Simulation summary

At the DFT (PBEsol) level, NiAu2CuSn2 (Immm) (+2.25% uniaxial strain along [001], other dimensions held) (remark: without LO-TO splitting) shows a highest zone-center phonon of 182 cm⁻¹.
At the HISS level, Cs4Au2HCl (P2/m) shows an elastic Debye temperature of 99.59 K.
At the DFT (r2SCAN) level, Li3Ta2BiO9 (P-3m1) shows an electron effective mass of 0.52 electron masses.
According to evGW0@r²SCAN, BaSiN2 (I-42d) has a computed band gap of 3.29 eV. As measured, BaSiN2 (Cmce) has a band gap of 4.1 eV (powder, diffuse reflectance).
At the hybrid DFT (HSE06) level, chalcopyrite CuGaS2 (I-42d) (-1.5% biaxial strain in the (001) plane) shows a computed band gap of 2.21 eV. In experiments on unstrained CuGaS2 (chalcopyrite, I-42d), the band gap is 2.5 eV (298 K, direct).
According to hybrid DFT (HSE06), HfTiSi2 (Pmn2_1) has a density of states within about 0.2 eV of the Fermi level of 0.189 states/eV per atom.
At the hybrid DFT (HSE06) level, 8H-SiC shows a lattice constant a of 3.074 Å, a lattice constant c of 20.10 Å, a density of 3.238 g/cm³ and a mean distance to the nearest neighbour of 1.882 Å. Experimentally, SiC (P63mc) has a = 3.079, c = 20.147 Å (8H1 (ccch stacking)). Experimentally, SiC (6H, P63mc) has a density of 3.211 g/cm³ (theoretical full density).
At the DFT (r2SCAN) level, Ti2NbC (C2/m) shows a lowest optical phonon at the zone centre (negative if imaginary) of 61.09 cm⁻¹.
According to EAM (force field), Co4Pd (Immm) (remark: without LO-TO splitting) has a highest zone-center phonon of 284 cm⁻¹.
At the DFT (PBEsol) level, Ca2Ag2SeTeF2 (P4mm) shows a computed band gap of 0.91 eV.
According to MS1, Mg4P6Sb12S (I-43m) has a computed band gap of 0.00 eV.
At the vdW-DF3-opt2 level, In2Ga4PSb5 (P3m1) shows a volume of 29.5 Å³ per atom.
At the DFT (PBEsol) level, NaAgF2 (P6_3/mmc) shows an electron effective mass of 0.53 electron masses.
At the DFT (r2SCAN) level, Cd4SSe2Te (P-4m2) (remark: without LO-TO splitting) shows a highest zone-center phonon of 248 cm⁻¹.
According to hybrid DFT (HSE06), AlGa3P2As2 (P3m1) (at 4 GPa) has a computed band gap of 1.74 eV.
According to LAK, Mg8Cu2AlZn (P422) has a computed band gap of 0.00 eV.
According to PET-OMat-S (machine-learned potential), V3W2Al (P4/mmm) (remark: without LO-TO splitting) has a highest zone-center phonon of 333 cm⁻¹.
At the HSE12 level, Ag5Sn (R32) (remark: without LO-TO splitting) shows a highest zone-center phonon of 154 cm⁻¹.
At the DFT (PBEsol) level, InGaAlAs3 (Cm) shows a bulk modulus of 65 GPa.
According to HSE12, Cu3AsSeS3 (R3m) has a volume of 19.1 Å³ per atom.
According to DFT (r2SCAN), Ti2TaNbN4 (P3m1) has a lattice constant a of 3.208 Å, a lattice constant c of 11.29 Å, a density of 7.023 g/cm³ and a mean distance to the nearest neighbour of 1.947 Å.
At the PET-OMat-S (machine-learned potential) level, MoCu3Al2 (P4/mmm) shows a lowest optical phonon at the zone centre (negative if imaginary) of 107.0 cm⁻¹.
According to hybrid DFT (HSE06), Y3PS2 (Immm) has a density of states within about 0.2 eV of the Fermi level of 0.302 states/eV per atom, a shear modulus (Hill average) of 63.05 GPa, a Young's modulus (Hill average) of 155.1 GPa, a Poisson's ratio (Hill average) of 0.230, a longitudinal speed of sound in a polycrystal of 6.210 km/s and a transverse speed of sound in a polycrystal of 3.678 km/s.
According to DFT (LDA), TaAuAg (P4/nmm) has a density of states within about 0.2 eV of the Fermi level of 0.409 states/eV per atom.
At the HISS level, AgBTe2 (C2/m) shows a computed band gap of 0.00 eV.
At the DFT (PBEsol) level, AlCdInO4 (R3m) shows a hole mass (harmonic mean over directions) of 2.437 m_e, a shear modulus (Hill average) of 37.71 GPa, a Young's modulus (Hill average) of 105.0 GPa, an elastic constant C11 of 217.4 GPa and an elastic constant C12 of 121.6 GPa.
According to DFT (LDA), Ba2CdBi2 (Cmc2_1) has a formation energy of -0.85 eV per atom.
At the PBEsol+DMFT level, RuPtZnAl (F-43m) shows a largest lasting moment of a d shell in the paramagnet of 0.075 μB, a largest instantaneous moment of a d shell of 1.360 μB and a mass enhancement of the quasiparticles of 1.126.
According to LC-ωPBE, Tl2SBr3Cl3 (Fmm2) has a computed band gap of 6.78 eV.
According to DFT (LDA), W2SiC (Imm2) (remark: doubtful: it includes the strain energy of another functional's geometry) has an energy of mixing from WC and WSi in the P-6m2 structure of 405.6 meV/atom.
At the r²SCAN+rVV10+SOC level, Hf4TaNbC6 (C2/m) shows a computed band gap of 0.00 eV.
According to hybrid DFT (HSE06), Ti2HfNi (P4/mmm) has a volume of 16.4 Å³ per atom.